First-principles data

With DFT (r2SCAN), we obtain for rhombohedral Cr2 Cu1 Li1 O6 (R3, no. 146) an energy of formation of -1.79 eV per atom.
Calculations on trigonal Ge1 O6 Pd1 Te1 (P3̄1c, no. 163) with DFT (r2SCAN) yield an energy of formation of -1.12 eV per atom.
In experiments on Hg1 Li3 (Fm-3m), the volume is 17.65 Å³/atom (diffraction). Calculations on hexagonal Hg1 Li3 (P6/mmm, no. 191) with DFT (r2SCAN) yield a volume of 17.8 Å³ per atom.
With hybrid DFT (HSE06), we obtain for Li2TiSnO5 (P4/nmm) a net moment of 0.00 μB per atom.
Calculations on hexagonal BaF₂ with PBE0 yield a net moment of 0.00 μB per atom.
Calculations on monoclinic Au1 Ba1 Sb2 (P2₁/m, no. 11) with DFT (r2SCAN) yield an energy of formation of -0.69 eV per atom.
With DFT (r2SCAN), we obtain for triclinic F6 O2 Pt1 (P1̄, no. 2) a largest atomic moment of 0.53 μB, a magnetisation of 0.00 T, a size of the spin polarisation at Fermi level of 100 % and a lead of parallel spins over the best other order of 15 meV per magnetic atom.
With r2SCAN+rVV10, we obtain for trigonal F6 Ti1 Tl2 (P3̄m1, no. 164) a density of 6.76 g/cm³, an energy above competing phases of -57 meV/atom and a cohesive energy of 4.68 eV/atom.
With the RPA on formation and cohesion (on PBEsol's orbitals), we obtain for monoclinic Ca1 Pt1 Si1 (P2₁/c, no. 14) a formation energy by the RPA of -0.93 eV per atom.
Calculations on BaYAlSe4 (P21) with r2SCAN+rVV10 yield a volume of 27.6 Å³ per atom.
With DFT (r2SCAN), we obtain for Rb2NaIrO5 (Fmm2) a net moment of 0.00 μB per atom.
Calculations on hexagonal Ca1 Ge1 Zn1 (P6₃/mmc, no. 194) with DFT (r2SCAN) yield a density of 4.56 g/cm³, an energy above competing phases of -71 meV/atom, a cohesive energy of 3.10 eV/atom and a states at Fermi level of 0.10 per eV per atom.